Calculated properties

| Compound | Symmetry | Case | Theory | Remark | Result | lab value |
|---|---|---|---|---|---|---|
| ordered Ga1.5Al0.5O3 | #8 | - | DFT (PBE) | - | calculated width of the largest electronic gap close to EF 2.728 eV; calculated energy separation between the highest filled and lowest empty states 2.728 eV | Ga1.5Al0.5O3 (alloy, monoclinic beta, C2/m): band gap = 5.15 eV (film, XPS energy loss onset) |
| CSiO4 | #109 | gallium substitutional on carbon, doped with 25% gallium | mBJ | - | calculated width of the largest electronic gap close to EF 2.699 eV; calculated energy separation between the highest filled and lowest empty states 0.000 eV | - |
| Al3PAs2 | Imm2 | - | LAK | - | calculated width of the largest electronic gap close to EF 2.124 eV; calculated energy separation between the highest filled and lowest empty states 2.124 eV | - |
| K2Mg2SbAs | C2/c | S substituting for As, 1 in 4 | r2SCAN meta-GGA | - | calculated width of the largest electronic gap close to EF 1.621 eV; calculated energy separation between the highest filled and lowest empty states 0.000 eV | - |
| AuKS | #63 | - | DFT (PBE) | - | calculated width of the largest electronic gap close to EF 2.035 eV; calculated energy separation between the highest filled and lowest empty states 2.035 eV | - |
| SnGeS3Se | C2/m | neutral S-on-Ge antisite, 24-atom cell | HSE06@PBE | doubtful: the k-points may have missed a band edge, or a crossing of bands | calculated width of the largest electronic gap close to EF 0.613 eV; calculated energy separation between the highest filled and lowest empty states 0.613 eV | - |
| SnSe2 | - | bismuth substitutional on tin in a sheet, doped with 8.33% bismuth | HSE03 | - | calculated width of the largest electronic gap close to EF 0.775 eV; calculated energy separation between the highest filled and lowest empty states 0.082 eV; total spin magnetic moment of the cell 1 μB; max. atomic spin moment ms 0.078 μB | - |
| Al2ScYN4 | #10 | neutral missing yttrium atom, supercell size: 32 atoms | HSE06 hybrid DFT | doubtful: the moment doesn't fit the electron count, so bands are partly filled on this k-mesh | calculated width of the largest electronic gap close to EF 1.571 eV; calculated energy separation between the highest filled and lowest empty states 0.000 eV; total spin magnetic moment of the cell 2.498 μB; max. atomic spin moment ms 0.283 μB | - |
| In2Y3N5 | #166 | lead substitutional on indium, 1 in every 6 substituted | HSE06 hybrid DFT | - | calculated width of the largest electronic gap close to EF 0.764 eV; calculated energy separation between the highest filled and lowest empty states 0.705 eV; total spin magnetic moment of the cell 0.997 μB; max. atomic spin moment ms 0.160 μB | - |
| ordered Si0.5Sn0.5 | #166 | - | LAK | - | calculated width of the largest electronic gap close to EF 1.033 eV; calculated energy separation between the highest filled and lowest empty states 1.033 eV | - |
| Si2N2O | Cmc21 | neutral O interstitial, 30-atom cell | PBE+D4 | - | calculated width of the largest electronic gap close to EF 4.546 eV; calculated energy separation between the highest filled and lowest empty states 4.546 eV | - |
| MoK2O4 | #2 | - | HSE06@PBE | - | calculated width of the largest electronic gap close to EF 6.141 eV; calculated energy separation between the highest filled and lowest empty states 6.141 eV | - |